We ran r²SCAN on Ga3B4P7 in I-4m2, tetragonal (biaxially strained by -3% in the (100) plane, cell otherwise fixed) (remark: without LO-TO splitting) and found that its highest-frequency Γ mode without LO–TO splitting is 759 1/cm.

In the lab, InPO4 (Cmcm) shows a volume of 11.75 Å³/atom (diffraction). We ran r2SCAN+rVV10 on indium phosphate in I41/amd, tetragonal and found that its average volume per atom is 10.9 Å3/atom.